DFT results

| Formula | Space group | Case | experiment | Method | Volume [Å³/atom] |
|---|---|---|---|---|---|
| ordered Cd$_{0.5}$Zn$_{0.5}$O | R3m, #160 | - | - | r²SCAN | 13.9 |
| α-quartz SiO2 | P3221 | +1% biaxial strain in the (0001) plane | unstrained SiO2 (P3121): volume = 12.58 Å³/atom (diffraction) | BKS (force field) | 12.9 |
| InScO$_{3}$ | R3c, #161 | - | - | GGA-PBE | 12.6 |
| Ga$_{3}$V$_{3}$N$_{8}$ | P$\bar{6}$, #174 | [11$\bar{2}$0] axis strained uniaxially by -0.8% | - | GGA-PBEsol | 12.8 |
| Ca6AuAl | C2/m | - | - | GGA-PBE | 33.5 |
| Ta$_{2}$NbP$_{3}$ | Ima2, #46 | - | - | WC | 17.6 |
| Sr$_{3}$Mo$_{2}$O$_{9}$ | R$\bar{3}$c, #167 | under 1.5 GPa | - | PET-OMat-S (machine-learned potential) | 13.4 |
| zinc-blende InP | - | ε$_{biax}$ = -4.5% in the (001) plane | unstrained InP (F-43m): volume = 25.03 Å³/atom (diffraction) | SevenNet-0 (machine-learned potential) | 25.1 |